antifluorite Mg2Sn, at 4 gigapascals
functional: r²SCAN0
calculated smallest valence-to-conduction band gap at the same k-point: 3.452 eV
measured: Mg2Sn (Fm-3m) at ambient pressure: smallest direct gap 1.2 eV

ScInGa2Al2N6 [Cm, No. 8]
functional: DFT (LDA)
calculated smallest valence-to-conduction band gap at the same k-point: 2.169 eV

LaBiAl2O6 [R32, No. 155]
functional: HSE06@PBE
calculated smallest valence-to-conduction band gap at the same k-point: 4.071 eV

PbCdSeTe [Pmm2, No. 25]
functional: HSE06@PBE
calculated smallest valence-to-conduction band gap at the same k-point: 1.797 eV

BaNaAgSnSe4 [C2], at 4 GPa
functional: DFT-PBE
remark: doubtful
calculated smallest valence-to-conduction band gap at the same k-point: 1.118 eV

LaLuO3 [P3m1, No. 156], biaxial ε_∥ = +2%, (0001) plane
functional: WC
calculated smallest valence-to-conduction band gap at the same k-point: 3.633 eV
measured: LaLuO3 (Pnma): optical gap 5.6 eV (at an unstated temperature, on a single crystal)

antifluorite Li2Te [Fm-3m, No. 225], +2.25% [001] uniaxial strain
functional: WC+SOC
calculated smallest valence-to-conduction band gap at the same k-point: 2.616 eV

GeSi5 [I-4m2, No. 119], biaxial ε_∥ = -0.5%, (110) plane
functional: r²SCANh
calculated smallest valence-to-conduction band gap at the same k-point: 1.185 eV

Y2O3 [R-3c, No. 167]
functional: HSE06@PBE
calculated smallest valence-to-conduction band gap at the same k-point: 6.299 eV
measured: Y2O3 (Ia-3): band gap 5.8 eV

WSeS [P-6m2, No. 187]
functional: DFT-HSE06
calculated smallest valence-to-conduction band gap at the same k-point: 2.059 eV
measured: WSeS (alloy, P63/mmc): optical gap 1.77 eV (1 layer, micro-photoluminescence peak)

MgCdS2 [P3m1], -3% uniaxial strain along [11-20], other dimensions held
functional: DFT-PBEsol
calculated smallest valence-to-conduction band gap at the same k-point: 1.890 eV

Al3PAs2 [Imm2], +2% uniaxial strain along [100], other dimensions held
functional: revPBE
calculated smallest valence-to-conduction band gap at the same k-point: 1.774 eV